DFT results

Compound & Space group & System & Method & Remark & Result & expt. \\
\hline
ordered Ta$_{0.5}$Nb$_{0.5}$Se$_{4}$ & P422 & - & DFT (PBEsol) & - & elastic constant C33 133.7 GPa; elastic constant C44 25.21 GPa & - \\
ZrRuSi2 & Pmc21 & - & DFT (r2SCAN) & - & density of states within about 0.2 eV of the Fermi level 0.433 states/eV per atom & - \\
TiNbGe4 & F222 & at 20 GPa & SCAN & - & density of states within about 0.2 eV of the Fermi level 0.255 states/eV per atom & - \\
MgZn$_{2}$O$_{3}$ & Cmc2$_{1}$ & Cmc21 ordering, 44% unlike pairs & DFT (PBE) & - & energy relative to the Cmc21 order with 33% unlike pairs -1.439 meV/atom & - \\
BiSbS$_{3}$ & - & 2D form, both in-plane lattice constants changed by +6% & PET-MAD-S 1.6 (machine-learned potential) & - & energy relative to the unstrained cell 48.45 meV/atom; mean in-plane stress, positive in tension 4.354 N/m & - \\
Li$_{2}$Cu$_{2}$TiS$_{4}$ & I-42m & - & DFT (r2SCAN) & doubtful: it includes the strain energy of another functional's geometry & energy of formation -1.07 eV per atom & - \\
RuAl$_{2}$ & Fddd & - & DFT (PBEsol) & without LO-TO splitting & top optical phonon 470 cm⁻¹ & - \\
ZrSi$_{4}$C$_{5}$ & P3m1 & - & DFT (PBEsol) & - & mean electron mass 0.52 electron masses & - \\
L12-ordered Fe$_{3}$Pd & - & - & DFT (PBEsol) & - & lattice constant a 3.672 Å; density 9.185 g/cm³; mean distance to the nearest neighbour 2.597 Å & a = 3.818 Å (diffraction) \\
ordered Sr$_{0.5}$Ba$_{0.5}$HfO$_3$ & P4/mmm, No. 123 & at the lattice parameters of SrPbHf$_2$O$_6$ & SevenNet-l3i5 (machine-learned potential) & - & bulk modulus 172 GPa & - \\
ordered ZnS$_{0.5}$Se$_{0.5}$ & P-4m2 & - & PET-OMAD-S (machine-learned potential) & - & lowest optical phonon at the zone centre (negative if imaginary) 78.06 cm⁻¹ & - \\
Ni$_{3}$Al$_{2}$ & P4/mmm & (001) biaxial strain, ε = +2.25% & DFT (PBEsol) & - & strain normal to the (001) plane -2.607 % & - \\